PET-OMAD-S (machine-learned potential) predicts that TiIrSi [Pnma] (-1% uniaxial strain along [001]) has an elastic strain energy of 1.221 meV atom⁻¹ and a uniaxial stress (+ tensile, − compressive) of -2.663 GPa.
PET-OMAD-S (machine-learned potential) predicts that ZnZrPd2 [P6_3/mmc] has a Voigt–Reuss–Hill shear modulus of 41.89 GPa, an aggregate Young's modulus Y (VRH) of 114.5 GPa, an elastic stiffness coefficient c11 of 206.7 GPa, an elastic stiffness coefficient c12 of 120.0 GPa, an elastic stiffness coefficient c13 of 98.77 GPa and an elastic stiffness coefficient c33 of 240.6 GPa.
r2SCAN meta-GGA gives SrAgAsS4 [I-4] a calculated direct band gap of 1.976 eV.
SevenNet-0 (machine-learned potential) predicts that barium chromate(V) (Ba3Cr2O8) [R-3m] (+1.5% biaxial strain in the (10-10) plane) has an elastic strain energy of 1.573 meV atom⁻¹ and a ⟨σ_∥⟩ (tension positive) of 0.925 GPa.
MS2 gives Pb3MoO6 [C2/m] an onset energy of strong light absorption (abs. coeff. 10/μm) of 1.979 eV, a reflectance (589 nm) of 34.72 %, a refractive index n (λ = 589 nm) of 3.743, a 589 nm extinction coefficient of 0.663, a refractive index n (λ = 193 nm) of 2.001 and a 193 nm extinction coefficient of 1.390.
HSE12s gives MgHfPtZn [F-43m] a DOS near E_F (about ±0.4 eV) of 0.331 states/eV per atom.
r2SCAN meta-GGA predicts that TiPt3Zn2 [P4/mmm] has a DOS near E_F (about ±0.2 eV) of 0.573 states/eV per atom.
r2SCAN meta-GGA gives NiCu9 [Cm] (-2% uniaxial strain along [001]) a longest Cu–neighbour distance in the first coordination sphere of 2.598 Å and an average transverse strain of 0.789 %.
PET-OMAD-S (machine-learned potential) predicts that HfZr2Ag3 [I4/mmm] has a lowest optical-branch frequency at the BZ center (negative for an imaginary mode) of 63.55 cm⁻¹.
HSE06 hybrid DFT predicts that Hf3Zr2NbN6 [P3m1] has a calculated band gap of 0.00 eV.
r2SCAN meta-GGA predicts that CaMg5InGa [C2/c] has a ΔE_f of -0.19 eV per atom.
PET-OMat-S+D3(BJ) (machine-learned potential) gives Ca2CdPSb [Cmc21] (+1% uniaxial strain along [100]) an elastic strain energy of 0.631 meV atom⁻¹ and a uniaxial stress (+ tensile, − compressive) of 0.769 GPa.
r2SCAN meta-GGA predicts that La4GeAsTe2 [P2/m] (-1% biaxial strain in the (010) plane) has an a-axis lattice constant of 7.675 Å, a lattice constant b of 4.512 Å, a c-axis lattice parameter of 7.829 Å, a density of 6.212 g/cm³, a mean nearest-neighbour distance of 3.106 Å and a shortest center-to-vertex distance in the Te coordination polyhedron of 3.260 Å.
MACE-MPA-0 (machine-learned potential) gives Nb2MnIn [P4/mmm] (-1.5% biaxial strain in the (001) plane) an elastic strain energy of 5.916 meV atom⁻¹ and a ⟨σ_∥⟩ (tension positive) of -3.731 GPa.
r²SCAN+rVV10 gives In3GaN3Sb [P3m1] (+1.5% uniaxial strain along [0001]) an a-axis lattice constant of 3.359 Å, a c-axis lattice parameter of 15.24 Å, a density of 6.444 g/cm³, a mean nearest-neighbour distance of 2.165 Å, a shortest center-to-vertex distance in the N coordination polyhedron of 1.924 Å and a longest N–neighbour distance in the first coordination sphere of 2.214 Å.
DFT (PBEsol) predicts that Y4SeTe5 [C2/m] (-2.4% biaxial strain in the (010) plane) has a DOS near E_F (about ±0.2 eV) of 0.180 states/eV per atom, an elastic strain energy of 8.423 meV atom⁻¹ and a ⟨σ_∥⟩ (tension positive) of -1.804 GPa.
DFT (PBEsol) predicts that CoPt2Ni3Si6 [P4mm] (-1% uniaxial strain along [110]) has a calculated band gap of 0.00 eV.
vdW-DF-C09 predicts that LiZrRhGe [F-43m] has a lowest optical-branch frequency at the BZ center (negative for an imaginary mode) of 182.9 cm⁻¹.
HSE06 hybrid DFT gives In5Al3N4Sb4 [R3m] a calculated band gap of 0.00 eV.
r²SCAN+SOC gives MnAl2 [P4/mmm] a DOS near E_F (about ±0.2 eV) of 0.447 states/eV per atom, a highest spin magnetic moment among all atomic sites of 2.232 μ_B and a largest absolute orbital contribution to an atom's magnetic moment of 0.005 μ_B.
rev-vdW-DF2 gives C5N4 [R3c] (at 1 GPa) a V/N of 13.0 Å3/atom.
r2SCAN meta-GGA predicts that antifluorite rubidium oxide has a Poisson's ratio ν_H in the Hill approximation of 0.333, an isotropic aggregate V_P of 3.225 km/s, a transverse elastic wave velocity in the polycrystal of 1.613 km/s and an elastic Debye temperature θ_D of 182.7 K.
r²SCAN+D3(BJ)-ATM+SOC predicts that Ta2W5 [R-3m] has a V/N of 16.3 Å3/atom.
SevenNet-l3i5 (machine-learned potential) predicts that α-bismuth oxide has a V/N of 17.1 Å3/atom. When Bi2O3 (P21/c) is measured, the volume is 16.51 Å³/atom (diffraction).